Calculated properties

## tetragonal YSc9Zr2 (space group No. 123)
r²SCAN results
calculated energy gap: 0.00 eV

## rhombohedral Cs2Pt3PaO12 (space group No. 166)
r²SCAN results
atomic volume: 16.0 A^3/atom

## cubic Y4MgCo (space group No. 216)
r²SCAN results
atomic volume: 26.5 A^3/atom

## Sr2MgMoO6 (space group P21/c)
r²SCAN results
atomic volume: 12.3 A^3/atom
measured: Sr2MgMoO6 (P-1): volume = 12.27 Å³/atom (diffraction)